Calculated properties

Nb (Im-3m), -1% uniaxial strain along [001] / BEEF-vdW / atomic volume 18.2 Å³/atom; vs observed: unstrained Nb (Im-3m): volume = 18.07 Å³/atom (diffraction)
Zr2TiS2Se4 (P3m1), -1% biaxial strain in the (0001) plane / r2SCAN+D3(BJ)-ATM / atomic volume 23.3 Å³/atom
ordered LaCuAs0.75P0.25 (Imm2) / PET-OMat-S (machine-learned potential) / atomic volume 21.2 Å³/atom
Cr8Ru (I4/mmm) / GGA-PBEsol / atomic volume 11.4 Å³/atom
Pd6CoPtNi4 (Amm2) / r²SCAN / atomic volume 13.4 Å³/atom
ordered Cs2Sr0.5Ca0.5MgBi2 (Fmm2) / GGA-PBEsol / atomic volume 41.5 Å³/atom
ordered In0.75Al0.25P (R-3m), +1.5% axial strain in the [0001] direction / r²SCAN / atomic volume 19.7 Å³/atom
In4GaAsSb4 (Imm2) / N12 / atomic volume 32.2 Å³/atom
YWO4 (I41/a), under 12 GPa / r²SCAN / atomic volume 11.5 Å³/atom
Ti2I5Br (Amm2), +2% biaxial strain in the (001) plane / r2SCAN+D3(BJ) / atomic volume 35.7 Å³/atom
Rb2TiWN4 (I-4) / HSE / atomic volume 18.6 Å³/atom
La4Ir3Zn (Pmm2), +3% axial strain in the [100] direction / r²SCAN / atomic volume 24.9 Å³/atom